NaLiNb₂O₆ (R3), biaxial ε_∥ = +1.5%, (112̄0) plane | PBEsol | mean electron mass 1.08 m_e
Mg₃ZnO₄ (Pm3̄m) | PBEsol | calculated band gap 2.19 eV
LiVSeO₄ (Pnma) | PBE+U | lattice constant a 10.37 Å | lattice constant b 6.155 Å | lattice constant c 5.222 Å
ferroelectric LiTaO₃ (R3c), biaxial ε_∥ = +2.4%, (112̄0) plane | PBEsol | lattice constant a 5.220 Å | lattice constant c 14.11 Å | density 7.197 g/cm³ | mean distance to the nearest neighbour 1.946 Å | shortest distance from Li to its first shell of neighbours 2.054 Å | longest distance from Li to its first shell of neighbours 2.318 Å; vs experiment: unstrained LiTaO3 (3m, R3c): density = 7.45 g/cm³ (single crystal); unstrained LiTaO3 (R3c): a = 5.154, c = 13.784 Å (298 K, melt Ta/Li ratio 1.000)
zinc-blende AlSb | CHGNet 0.3.0+D3(BJ) (machine-learned potential) | volume 28.8 Å³/atom; vs experiment: volume = 28.86 Å³/atom (diffraction)
Ba₂TiRuO₆ (P4/mmm) | PBE | density of states within about 0.2 eV of the Fermi level 0.448 states/eV per atom
Ge₃Si₅C₄ (Pm), external pressure of 5 GPa | MACE-MPA-0 (machine-learned potential) (remark: doubtful: it relaxed to a cell whose proportions differ from the given one's by over 8%) | volume 13.3 Å³/atom
ScGa3Al2N6 (Cm) | PET-OMat-S (machine-learned potential) | lowest optical phonon at the zone centre (negative if imaginary) 137.1 cm⁻¹
MgO (F-43m) | SevenNet-0 (machine-learned potential) | bulk modulus 111 GPa; vs experiment: MgO (Fm-3m): bulk modulus = 160.3 GPa (isothermal)
PbSi₂CGe₂ (P3m1), constrained to the SnSi₂CGe₂ lattice | PBEsol | mean distance to the nearest neighbour 2.209 Å | mean distance from the Pb site to its 4 nearest neighbours 2.613 Å
GaAlAsSb (P3m1) | rVV10 | density 4.423 g/cm³ | mean distance to the nearest neighbour 2.565 Å | lattice constant a 4.256 Å | lattice constant c 7.022 Å | mean distance from the As site to its 4 nearest neighbours 2.567 Å
ScAlGa₂N₄ (R3m), biaxial ε_∥ = -0.8%, (0001) plane | PBE | volume 9.8 Å³/atom